BaF2 [#225], in the SrF2 lattice / PBEsol (remark: without LO-TO splitting) / highest Γ-point phonon frequency 346 cm⁻¹ [lab value: unstrained BaF2 (fluorite, Fm-3m): highest zone-centre phonon 240.9 cm⁻¹ (single crystal, 300 K, Raman spectroscopy)]
413 MAX phase Ti4AlN3, +2% biaxial strain in (0001), no Poisson relaxation / PBEsol (remark: without LO-TO splitting) / highest Γ-point phonon frequency 592 cm⁻¹ [lab value: unstrained Ti4AlN3 (P63/mmc): highest zone-centre phonon 592 cm⁻¹ (300 K, Raman scattering)]
K2Be2AsSb [P-6m2] / PET-MAD-S 1.6 (machine-learned potential) (remark: without LO-TO splitting) / highest Γ-point phonon frequency 563 cm⁻¹
Cs3IBr2 [#187] / PBEsol+D3(BJ) (remark: without LO-TO splitting) / highest Γ-point phonon frequency 106 cm⁻¹
MgHfO3 [#161] / PBE (remark: without LO-TO splitting) / highest Γ-point phonon frequency 743 cm⁻¹
Mn2Zn2N [#65] / MACE-MPA-0 (machine-learned potential) (remark: not the ground state; without LO-TO splitting) / highest Γ-point phonon frequency 386 cm⁻¹
CrBr2 [#136] / vdW-DF-C09 (remark: without LO-TO splitting) / highest Γ-point phonon frequency 221 cm⁻¹
CaLaFe2O6 [Fm-3m] / PBE (remark: without LO-TO splitting) / highest Γ-point phonon frequency 590 cm⁻¹
In2PSb [#160] / PET-MAD-S 1.6 (machine-learned potential) (remark: without LO-TO splitting) / highest Γ-point phonon frequency 297 cm⁻¹
cubic diamond (C), +1.5% equibiaxial strain in (001) / AIREBO (force field) (remark: without LO-TO splitting) / highest Γ-point phonon frequency 1604 cm⁻¹ [lab value: unstrained C (diamond, Fd-3m): highest zone-centre phonon 1332 cm⁻¹ (single crystal, T2g, Raman)]
SrPd2AsGe [#107] / PET-MAD-S 1.6 (machine-learned potential) (remark: without LO-TO splitting) / highest Γ-point phonon frequency 194 cm⁻¹
Mg2AsBr [R3m] / PBE (remark: without LO-TO splitting) / highest Γ-point phonon frequency 332 cm⁻¹
VW3 [Cmmm], +2.4% biaxial strain in the (010) plane, other dimensions held / PBEsol (remark: without LO-TO splitting) / highest Γ-point phonon frequency 240 cm⁻¹
Al5GaN6 [#157] / PBE (remark: without LO-TO splitting) / highest Γ-point phonon frequency 706 cm⁻¹
PbSe, isolated sheet, biaxial strain ε∥ = +2% / GFN1-xTB (tight binding) (remark: without LO-TO splitting) / highest Γ-point phonon frequency 201 cm⁻¹
PbO, isolated sheet / PBE (remark: without LO-TO splitting) / highest Γ-point phonon frequency 454 cm⁻¹